First-principles data

| Crystal | Space group | Theory | V/N [Å^3/atom] | lab value |
|---|---|---|---|---|
| Ba7Ca16HgBr48 | P-31m | r2SCAN0 | 36.0 | - |
| CoVO4 | P2/c | r2SCAN+U | 9.0 | - |
| monoclinic BiCu₃Mg₂O₆ | C2/m | HSE06 | 12.5 | - |
| pyrite-type platinum diarsenide | - | r²SCAN | 18.1 | volume 17.71 Å³/atom (diffraction) |
| tetragonal Cs₂(N₃)I | I4/mmm | r2SCAN+rVV10 | 29.4 | - |
| cubic Mo₃Sb | Pm3̄n | r²SCAN | 16.5 | - |
| Ca2GaSbO6 | R3 | r2SCAN+rVV10 | 12.4 | - |
| Be7H4Te5 | P3 | r2SCAN+rVV10 | 17.2 | - |
| triclinic Na₁₅CuSi₁₆O₁₆N₁₆ | P1 | r²SCAN | 11.5 | - |
| trigonal Cu₂HfS₃ | P31c | r²SCAN | 17.9 | - |
| tetragonal Ni₁₂Ge₃Te₂ | I4mm | r2SCAN+rVV10 | 12.6 | - |
| KZr2Au3Ga3 | P-6m2 | r²SCAN | 21.6 | - |
| tetragonal Y₇Mg₁₃ | P4/nmm | r²SCAN | 25.7 | - |
| hexagonal ScNb₂AlB₄ | P6₃/mmc | r²SCAN | 11.6 | - |
| hexagonal niobium monotelluride | P6₃/m | r²SCAN | 30.7 | - |
| KBiO2 | C2/c | HSE06 | 19.7 | volume 18.92 Å³/atom (diffraction) |